{"formula": "CaY2Se4", "sg": "Imma", "xc": "DFT-r2SCAN", "enthalpy of formation [eV atom⁻¹]": -2.22}
{"formula": "kalsilite (KAlSiO4)", "sg": "P6_3, no. 173", "xc": "DFT-r2SCAN", "enthalpy of formation [eV atom⁻¹]": -3.02, "measured": "formation enthalpy = -2114.5 kJ/mol (kalsilite, 298 K)"}
{"formula": "Hg3Se2Cl2", "sg": "I2_13, no. 199", "xc": "DFT-r2SCAN", "enthalpy of formation [eV atom⁻¹]": -0.57}
{"formula": "NiRhGaGe", "sg": "R3, no. 146", "xc": "DFT-r2SCAN", "enthalpy of formation [eV atom⁻¹]": -0.46}
{"formula": "CoNiP", "sg": "F-43m, no. 216", "xc": "DFT-r2SCAN", "enthalpy of formation [eV atom⁻¹]": -0.51}
{"formula": "YRhSb", "sg": "Pnma", "xc": "DFT-r2SCAN", "enthalpy of formation [eV atom⁻¹]": -1.11}
{"formula": "SrLuInO4", "sg": "Pnma, no. 62", "xc": "r²SCAN+rVV10", "enthalpy of formation [eV atom⁻¹]": -3.00}
{"formula": "PbIBr", "sg": "P-3m1, no. 164", "xc": "r²SCAN+rVV10", "enthalpy of formation [eV atom⁻¹]": -0.87}
{"formula": "YPd3Se4", "sg": "Pm-3n, no. 223", "xc": "r²SCAN+rVV10", "enthalpy of formation [eV atom⁻¹]": -0.89}
{"formula": "SrBiAsO6", "sg": "P312", "xc": "DFT-r2SCAN", "enthalpy of formation [eV atom⁻¹]": -1.69}
{"formula": "BiICl2", "sg": "P2_1/m, no. 11", "xc": "vdW-DF3-opt2", "enthalpy of formation [eV atom⁻¹]": -0.89}
{"formula": "Ta3SnB", "sg": "Cmcm, no. 63", "xc": "r²SCAN+rVV10", "enthalpy of formation [eV atom⁻¹]": -0.29}
{"formula": "NpGeAs", "sg": "P2_1/m, no. 11", "xc": "DFT-r2SCAN", "enthalpy of formation [eV atom⁻¹]": -0.78}
{"formula": "KLiWO4", "sg": "P63", "xc": "DFT-r2SCAN", "enthalpy of formation [eV atom⁻¹]": -2.39}
{"formula": "fluorite-type ScH2", "xc": "r²SCAN+rVV10", "enthalpy of formation [eV atom⁻¹]": -0.78, "measured": "formation enthalpy = -201 kJ/mol"}
{"formula": "Ga2Al2SeS5", "sg": "P2/m, no. 10", "xc": "optB86b-vdW", "enthalpy of formation [eV atom⁻¹]": -0.89}